## LaAlInN₃ (P3m1)
PBEsol results
theoretical density: 6.985 g/cm^3
avg. NN distance rNN: 2.273 Å
unit cell dimension a: 3.323 Å
unit-cell parameter c: 8.021 Å
⟨dNN⟩ (La site, 6-fold coordination): 2.481 Å

## B-Ta₂O₅ (C2/c), +6.75% [001]/[010] shear strain
PBEsol results
strain energy per atom: 22.89 meV/atom
τ: 8.848 GPa

## In₈AsPSb₆ (Imm2), [100] axis strained uniaxially by +1.5%
r2SCAN results
unit cell dimension a: 9.210 Å
unit-cell edge length b: 9.086 Å
unit-cell parameter c: 12.74 Å
theoretical density: 5.465 g/cm^3
avg. NN distance rNN: 2.726 Å
shortest Sb nearest-neighbour distance: 2.790 Å

## VSnSe₄, atomically thin sheet, -2% in-plane uniaxial strain perpendicular to the shortest lattice vector
PBE results
remark: doubtful
magnetization M: 0.13 μB/atom

## Mo₂CoS₄ (C2/m)
GFN1-xTB (tight binding) results
cell volume per atom: 16.0 A^3/atom
observed: volume = 15.82 Å³/atom (diffraction)

## HfZrVO₆ (P3m1)
SevenNet-0 (machine-learned potential) results
G_Hill: 80.88 GPa
Young's modulus E in the Hill approximation: 215.9 GPa
C11: 333.6 GPa
C12: 165.4 GPa
C13: 172.7 GPa
C33: 277.8 GPa

## CoNiB₂ (Amm2)
PBEsol results
cell volume per atom: 7.7 A^3/atom

## YSc₂Al₂N₅ (R-3m)
PET-MAD-S 1.6 (machine-learned potential) results
incompressibility: 203 GPa

## ZnIn₂GeO₆ (P-6m2)
r2SCAN results
cell volume per atom: 12.0 A^3/atom

## InGaPSb (P3m1)
PBEsol results
lowest zone-center optical phonon frequency (negative if imaginary): 41.72 cm^-1

## CoAgCu (Imm2), under 6 GPa pressure
PBEsol results
remark: doubtful: the average over energy may be far from the value at the Fermi level itself, and can even change the other way
N(E) within ~0.2 eV of EF: 1.344 states/eV per atom

## Ti₃W₄ (Fmmm), [001] axis strained uniaxially by -1.6%
PET-MAD-S 1.6 (machine-learned potential) results
strain energy per atom: 2.632 meV/atom
uniaxial stress (tension positive): -3.258 GPa

## NiCO3 (R-3c)
PBE results
remark: not the ground state
cell volume per atom: 9.2 A^3/atom
observed: volume = 8.98 Å³/atom (diffraction)

## InGa₂P₃ (P3m1)
PBEsol results
cell volume per atom: 21.8 A^3/atom

## Hf₂Ti₂S₄TeSe₃, atomically thin sheet, uniaxial strain of +0.75% parallel to the shortest primitive vector
LDA results
remark: doubtful
ionization energy: 5.62 eV

## HfTi₃Si₄ (Pm), [001] axis strained uniaxially by +1.2%
MACE-MPA-0 (machine-learned potential) results
strain energy per atom: 0.979 meV/atom
uniaxial stress (tension positive): 1.695 GPa

## Tl2S, sheet
LDA results
in-plane ⟨Y2D⟩: 14.39 N/m

## Ta₂Al (P4₂/mnm), constrained to the V₂Al lattice
r²SCAN+SOC results
N(E) within ~0.4 eV of EF: 0.504 states/eV per atom

## Na₂MgZnAs₂ (P-4m2), -1% isotropic strain within the (001) plane
LDA results
lowest zone-center optical phonon frequency (negative if imaginary): 105.9 cm^-1

## Pb₃Si₃C₂ (P3m1)
PET-OMAD-S (machine-learned potential) results
cell volume per atom: 23.0 A^3/atom

## Na (Im-3m)
PBEsol results
C44: 6.32 GPa
polycrystalline Poisson's ratio ν (Hill average): 0.341
observed: C44 = 4.2 GPa (bcc), Poisson's ratio = 0.342 (bcc)

## epsilon-FeSi-type NiSi
PBE results
incompressibility: 180 GPa
observed: bulk modulus = 161 GPa (powder, diamond anvil cell XRD at room temperature)

## CdI2-type HfSe₂
PBE+D3(BJ) results
theoretical density: 7.696 g/cm^3
avg. NN distance rNN: 2.666 Å
unit cell dimension a: 3.713 Å
unit-cell parameter c: 6.081 Å
⟨dNN⟩ (Se site, 3-fold coordination): 2.666 Å
observed: density = 7.46 g/cm³, a = 3.74, c = 6.14 Å (1T)

## NiAl₇ (P-6m2), (0001)-plane biaxial strain: +2.25%, cell clamped out of plane
PBEsol results
avg. NN distance rNN: 2.711 Å
shortest Al nearest-neighbour distance: 2.453 Å
largest Al–ligand distance in the first coordination shell: 2.894 Å